Computed values

r2SCAN run on CaMg4Tl2Ge (P4/mmm, #123) finished: average volume per atom = 24.8 A^3/atom
r2SCAN run on OsRhAs2 (P21/m, #11) finished: average volume per atom = 15.7 A^3/atom
r2SCAN run on LaPd2B2C (I4/mmm, #139) finished: average volume per atom = 13.4 A^3/atom
r2SCAN run on Ti2V3Ga3 (I4/m, #87) finished: average volume per atom = 15.0 A^3/atom
PBEsol run on Na3SbSeS3 (R3m) finished: average volume per atom = 23.3 A^3/atom
r2SCAN+rVV10 run on Ba2AsCl (R-3m, #166) finished: average volume per atom = 36.3 A^3/atom
r2SCAN+rVV10 run on AgTe3 (Im-3m, #229) finished: average volume per atom = 28.0 A^3/atom; vs measured: AgTe3 (R3m): volume 28.44 Å³/atom (diffraction)
r2SCAN+rVV10 run on lutetium arsenate (I41/amd, #141) finished: average volume per atom = 12.5 A^3/atom; vs measured: volume 12.53 Å³/atom (diffraction)
PBE run on LaSnBi (Cmcm) finished: average volume per atom = 31.6 A^3/atom
r2SCAN run on LuPt2Au (I-4m2, #119) finished: average volume per atom = 17.4 A^3/atom
HSE06 run on akimotoite (MgSiO3) (R-3) finished: average volume per atom = 8.7 A^3/atom; vs measured: volume 8.75 Å³/atom (diffraction)
r2SCAN+rVV10 run on NaBa3SiSb (P21/m, #11) finished: average volume per atom = 36.5 A^3/atom